First-principles data

At the DFT (PBEsol) level, β-BeO (-2% biaxial strain in the (001) plane) (remark: without LO-TO splitting) shows a highest phonon wavenumber at q = 0 (without LO–TO splitting) of 975 cm⁻¹. Experimentally, unstrained BeO (bromellite, P63mc) has a highest zone-centre phonon of 1097 cm⁻¹ (Raman). According to DFT (PBE), Ba2ZrSnO6 [Fm-3m] (at 5 GPa) has a theoretical smallest direct gap of 4.176 eV. In the lab, BaZr0.5Sn0.5O3 (alloy, Pm-3m) at ambient pressure shows a band gap of 4.2 eV (UV-vis diffuse reflectance at room temperature). At the DFT (PBE) level, rhombohedral SmY2Fe2Co7 [R-3m] shows a V/N of 14.9 Å^3/atom. According to DFT (PBE), HfZr3C4 [C2/m] (+3% biaxial strain in the (010) plane) has a longest Zr bond length in the first coordination shell of 2.432 Å and a strain component in the direction normal to (010) of -1.477 %.